We ran r2SCAN on monoclinic Nb4Ti3Ra2O18 (P21/c) and found that its net magnetization is 0.00 Bohr magnetons per atom. We ran r2SCAN on GaF3 (C2/m) and found that its E_f is -2.82 eV per atom. Experimentally, GaF3 (R-3c) has a formation enthalpy of -1163 kJ/mol, or -3.0134 eV/atom (298 K). We ran r2SCAN on tetragonal PdNi2Hf2 (P4/mbm) and found that its calculated bandgap energy is 0.00 eV. When the (100) face of monoclinic La2C3N6 (C2/m) is calculated with r2SCAN+rVV10, the surface energy per unit area is 0.57 J m⁻². We ran r2SCAN+rVV10 on tetragonal Zn2HgMgSe4 (I-42m) and found that its hydrogenic donor binding energy is 16.7 meV, its effective donor Bohr radius a_D is 40.2 Å and its ε_static (point-charge screening) is 10.7. When InCr4S8 (F-43m) is calculated with r2SCAN, the maximum local magnetic moment is 2.68 Bohr magnetons, the saturation magnetic polarisation J_s is 0.50 T, the magnitude of the spin polarisation of the Fermi-level density of states is 100 % and the energy advantage of parallel spin alignment over the best alternative arrangement is 18 meV per magnetic atom. When tetragonal Ga2SbP (P-4m2) is calculated with r2SCAN+rVV10, the equilibrium crystal shape (ECS) elongation is 1, the ECS flatness is 1.03, the Wulff area ratio A_{hkl}/A_total for the dominant form is 55 %, the Wulff-averaged surface energy is 0.75 J m⁻², the E_form (5 nm NP) is -0.139 eV per atom and the sphericity of the equilibrium crystal shape is 0.93. When Sc2Mg2C (R-3m) is calculated with r2SCAN, the density is 2.48 g/cm³, the energy relative to the most stable decomposition products is 3 meV/atom, the cohesive energy of the solid is 4.18 eV per atom and the total density of states (TDOS) at E_F is 0.44 per eV per atom. We ran r2SCAN+rVV10, against HSE06's band edges on a F_{i} center in rhombohedral SnZrO3 (R-3) and found that its ionization energy of the deepest defect level, measured from the nearer band edge is 0.70 eV, its donor depth below E_c is 2.25 eV and its acceptor CTL w.r.t. VBM is 0.70 eV. When a neutral Si vacancy in Sr2SiS4 (P21/m) is calculated with r2SCAN+rVV10, the M_tot(with vacancy) − M_tot(pristine) is 0.00 Bohr magnetons. We ran r2SCAN on the (110) face of beta-AuTi3 and found that its surface energy per unit area is 2.31 J m⁻². When HfZr5N5 (C2/m) is calculated with OFR2, the calculated bandgap energy is 0.00 eV. When the (131) surface of Ta2NbC2 (C2/c) is calculated with r2SCAN, the WF is 3.79 eV. We ran r2SCAN+U on orthorhombic Mo8Ga7FeO32 (Fmm2) and found that its E_f is -2.01 eV per atom. We ran r2SCAN on the (001) face of triclinic Ti2BaNa4Si10B2O30 (P-1) and found that its surface energy per unit area is 1.29 J m⁻². We ran r2SCAN on the (221) face of L12 Ir3Sc and found that its surface energy per unit area is 2.32 J m⁻². We ran HSE06 on rhombohedral Nb3N2 (R-3c) and found that its net magnetization is 0.00 Bohr magnetons per atom. We ran r2SCAN on the (101) face of AuCd-type IrMo and found that its surface energy per unit area is 3.22 J m⁻². We ran r2SCAN+rVV10 on the (01-1) face of triclinic RuSn7Ag16Te8S16 (P1) and found that its surface energy per unit area is 0.40 J m⁻². We ran r2SCAN+rVV10 on the (111) face of cubic ErAgRb2Cl6 (Fm-3m) and found that its surface energy per unit area is 0.30 J m⁻². When Y15GaGe16O56 (Cm) is calculated with r2SCAN, the ε_∞ is 4.06, the minimum optical phonon frequency at q = 0 is 63 cm⁻¹ and the maximum zone-center phonon frequency with LO-TO splitting is 799 cm⁻¹. When cubic Mg27PoSe26 (Fm-3m) is calculated with r2SCAN, the K_0 is 65 GPa. When monoclinic Li4Co3Ti3O16Te2 (Cm) is calculated with r2SCAN+U, the maximum local magnetic moment is 2.58 Bohr magnetons, the saturation magnetic polarisation J_s is 0.00 T and the energy advantage of parallel spin alignment over the best alternative arrangement is -9 meV per magnetic atom. When monoclinic FeTi2O10P2 (P21/c) is calculated with r2SCAN+U, the E_f is -2.75 eV per atom. When Hf18Cu24Si12B (Amm2) (no spin) is calculated with r2SCAN, the V/N is 14.8 Å3/atom. We ran r2SCAN on rhombohedral Ga2Fe3 (R-3m) and found that its E_f is -0.06 eV per atom. When tetragonal SnBe2SiAs4 (I-4) is calculated with r2SCAN+rVV10, the density is 4.73 g/cm³, the energy relative to the most stable decomposition products is 14 meV/atom and the cohesive energy of the solid is 3.80 eV per atom. We ran r2SCAN on a neutral V_{Cu} center in monoclinic Cu2GeTe2S (Cc) and found that its M_tot(with vacancy) − M_tot(pristine) is 0.00 Bohr magnetons. We ran r2SCAN+rVV10 on orthorhombic InAsTe (Pnma) and found that its density is 5.81 g/cm³, its energy relative to the most stable decomposition products is 69 meV/atom and its cohesive energy of the solid is 2.98 eV per atom. Measurements on InAsTe (cubic) find a density of 6.1 g/cm³ (calculated from lattice parameter, X-ray diffraction). When an Ir_{Sr} center in triclinic Nb2Sr6O11 (P1) is calculated with the study of a defect in HSE06 (with r2SCAN's lattice and size correction), the HSE06 donor charge transition level below the conduction band minimum is 2.36 eV, the HSE06 defect acceptor level above the VBM is 2.78 eV and the ionisation energy of the defect's deepest level with respect to the nearer band edge (HSE06) is 2.36 eV. When tetragonal Ag4Lu (I4/m) is calculated with r2SCAN, the V/N is 18.6 Å3/atom. Measurements on it find a volume of 18.50 Å³/atom (diffraction). We ran r2SCAN+rVV10 on tetragonal CrHg11Mg4S16 (I-42m) (remark: the magnetic order is undecided) and found that its net magnetization is 0.12 Bohr magnetons per atom.